Simulation summary

| formula | space group | system | experimental value | method | remark | result |
|---|---|---|---|---|---|---|
| CdGa4P4S | R3m | - | - | the Bethe-Salpeter equation for an X-ray absorption spectrum (on r2SCAN's bands) | - | X-ray absorption cross section at the first maximum of the sulfur K edge from the Bethe–Salpeter equation 0.30 Mb |
| Ge4Te3Se | R3m | - | - | strained cells' stresses (r2SCAN+rVV10) | - | AMSET input longitudinal modulus 73 GPa |
| monoclinic V8AlC4 | C2/m | - | - | DFT (r2SCAN) | - | compression modulus 215 GPa |
| ScGe | Cmcm | - | - | DFT (r2SCAN) | - | 300 K resistivity of 8-nm-wide square nanowires from r2SCAN, corrected for spin-orbit interaction where applicable 16.9 micro-ohm cm; Drude relaxation time at 300 K (r2SCAN, with any spin-orbit correction) 14.2 fs; ρph(77 K) from Ziman's formula (r2SCAN, with any SOC correction) 2.67 micro-ohm cm; r²SCAN intraband plasma frequency with spin-orbit coupling correction, if any 3.98 eV; phonon-limited TCR at 300 K 0.377 % per K; ratio of worst-direction to best-direction resistivity in r2SCAN, after any SOC correction 5.73 |
| rhombohedral TbNi6Ge4 | R-3m | - | - | r2SCAN, quasi-harmonic to first order | - | r2SCAN-calculated average linear thermal expansivity at T = 300 K 18.4 ×10⁻⁶ K⁻¹; thermodynamic Gruneisen parameter γth at T = 300 K from the r2SCAN meta-GGA 2.71; isochoric temperature derivative of pressure at 300 K from r2SCAN 8.14 MPa/K |
| orthorhombic MgAu2 | Cmcm | - | - | r2SCAN+rVV10 | - | plasma frequency ωp along a 7.37 eV; plasma frequency ωp along b 6.57 eV; ωp (E ∥ c) 6.94 eV; largest principal plasma frequency 7.37 eV |
| CaFe2O4-type SrY2O4 | - | - | - | hybrid DFT (HSE06) | - | phonon thermal conductivity in the direction of highest conductivity at 300 K from HSE06 Boltzmann transport calculations 6.68 W/mK; HSE06 isotope effect P = κ_pure/κ_nat − 1 on the lattice thermal conductivity at 300 K 0.25 % |
| rhombohedral Sb2Te3 | - | - | - | hybrid DFT (HSE06) | - | computed minimum direct band gap 0.43 eV |
| BeHgSi2As4 | I-4 | (100) surface | - | DFT (r2SCAN) | - | γ_surf 0.59 J/m2 |
| orthorhombic La3SiN | Pnma | - | - | DFT (r2SCAN) | - | calculated density 6.03 g/cm³; E_hull (compound itself excluded from the hull) 22 meV/atom; cohesive energy 5.21 eV atom⁻¹; density of states at the Fermi energy 0.82 per eV per atom |
| Ti3Ru4Si | R-3m | (11-20) surface | - | DFT (r2SCAN) | - | γ_surf 2.78 J/m2 |
| BaGaGe2As3 | Pnma | - | - | r2SCAN+rVV10 | - | modulus of rigidity 33 GPa; Young modulus 79 GPa |
| tetragonal KTbSe4 | P4/nbm | - | band gap = 1.65 eV (UV-vis reflectance) | DD-r2SCANH | 4f levels left out | computed energy gap 1.58 eV |
| tetragonal TiOF | P4/mmm | - | - | G0W0@r2SCAN | - | G0W0 band narrowing at the Fermi level (r2SCAN starting point) 8 %; width of the occupied bands in r²SCAN-based single-shot GW 2.52 eV; G_0W_0(r²SCAN) QP spectral weight Z at the Fermi energy 0.533 |
| L10 FePd | P4/mmm | - | - | OFR2 | - | calculated density 10.09 g/cm³; density of states at the Fermi energy 0.61 per eV per atom |
| orthorhombic Ta2S (001) | Pbcm | - | - | DFT (r2SCAN) | - | vacuum work function 4.53 eV |